First-principles data

DFT (LDA) run on PtPd5Si3 (Amm2) finished: DOS within ~0.2 eV of EF = 0.193 states/eV per atom
DFT-PBEsol run on double perovskite Cs2AgInF6 finished: minimum optical phonon frequency ω_min at the Γ point (imaginary modes negative) = 56.61 cm^-1, average high-frequency dielectric constant = 2.741, long-wavelength refractive index n∞ averaged over polarisation directions = 1.656, ne − no = 0.000
SevenNet-l3i5 (machine-learned potential) run on manganese nickel nitride (Pm-3m, no. 221), -0.75% uniaxial strain parallel to [001] finished: V/N = 11.3 A^3/atom; vs expt.: unstrained Mn3NiN (Pm-3m): volume = 11.74 Å³/atom (diffraction)
WC run on SiCO4 (P21, no. 4) finished: harmonic average of the effective mass of holes over crystal directions = 2.463 mₑ
PBE+D3(BJ) run on AgH4SbO4 (P2/m, no. 10) finished: me* = 0.59 mₑ
RPBE run on Nb3NiSe6 (P6322, no. 182) (remark: not the ground state) finished: calculated electronic band gap = 0.00 eV
DFT-HSE06 run on 4H-cadmium bromide finished: calculated electronic band gap = 4.02 eV; vs expt.: CdBr2 (R-3m): optical gap = 4.96 eV (lowest exciton absorption band)
BLYP run on Sr2CuWO6 (I4/m) (remark: doubtful: the run may have ended in a false, metastable or unconverged electronic or spin state) finished: DOS within ~0.2 eV of EF = 0.298 states/eV per atom, maximum atom-resolved spin moment = 0.000 μB; vs expt.: ordered moment = 0.57 μB (for Cu, at 3 K, by neutron diffraction, on a powder)